(010) SrFeO2Cl surface (No. 12), 7.8 Å film; HSE (remark: not the ground state); theoretical band gap 2.85 eV
Zr4PtIn3 (No. 123); HSE; theoretical band gap 0.00 eV
ZrPd14Au (No. 123), neutral zirconium on the palladium site (Zr_Pd) (site 5 of 5), 32-atom cell, from the pure elements; HSE (remark: doubtful: it includes the strain energy of another functional's geometry); formation energy -3.86 eV
(100) Na2BaSiSe4 surface (No. 121), 3.7 Å film; HSE12s; electron affinity 3.41 eV
(100) IrGe surface (No. 62), 11.1 Å film; HSE; theoretical band gap 0.00 eV [lab value: bulk IrGe (Pnma): band gap = 0 eV (a metal, no gap)]
TaTe2Se2 (Pma2); GGA-PBEsol; formation energy -0.41 eV per atom
AgPbI3 (No. 36), freestanding sheet, 1 layer; r2SCAN+D3(BJ); cleavage energy 0.19 J/m²
rutile GeO2 (P42/mnm), W substituting for Ge, 1 in 16; LDA (remark: doubtful: it includes the strain energy of another functional's geometry); substitution energy 0.61 eV
InTe-II, zinc atom occupying an indium lattice site (Zn_In), 1 in 16; GGA-PBEsol; density of states within about 0.4 eV of the Fermi level 0.405 states/eV per atom
Zr2Sb (No. 139), neutral antimony monovacancy (V_Sb), 30-atom cell, Zr-rich; r²SCAN; formation energy 2.43 eV
K3Cl2I (No. 164); r²SCAN; volume 35.2 Å³ per atom
HfTiSe4 (No. 12), freestanding sheet, 1 layer; HSE12; theoretical smallest direct gap 0.858 eV
CuAgIn2Sb2S8 (No. 44); HSE; volume 22.2 Å³ per atom
AgCrP2S6 (No. 13), freestanding sheet, 2 layers; r2SCAN+rVV10 (remark: not the ground state); electron affinity 4.88 eV
(110) CoAsO4 surface (No. 74), 10.0 Å film; HSE; theoretical band gap 3.63 eV
(110) MgLa3Al2 surface (No. 123), 10.6 Å film; HSE; work function 2.88 eV
Ti8N4O (No. 115), neutral native nitrogen interstitial (N_i), 26-atom cell; HSE; density of states within about 0.4 eV of the Fermi level 0.403 states/eV per atom
(010) Cd4HgS4Se surface (No. 44), 4.2 Å film; PBEsol+D3(BJ); ionization potential 5.57 eV
La2AgGa2 (No. 127); GGA-PBEsol; formation energy -0.48 eV per atom
Zr3TiN4H4 (No. 107); GGA-PBEsol; formation energy -0.98 eV per atom
FeTa2O6 (No. 12), neutral tantalum monovacancy (V_Ta), 36-atom cell; GGA-PBEsol; mean outward shift of the defect site's first shell of neighbours 0.167 Å; largest shift of a host atom 1.023 Å
(110) Fe2PtAu surface (No. 123), 3.8 Å film; SevenNet-l3i5 (machine-learned potential); surface energy 1.67 J/m²
(100) KRh2P2 surface (No. 139), 5.8 Å film; r2SCAN+D3(BJ)-ATM; work function 4.14 eV
BaScAgS2Se (Cmcm); r²SCAN; volume 24.0 Å³ per atom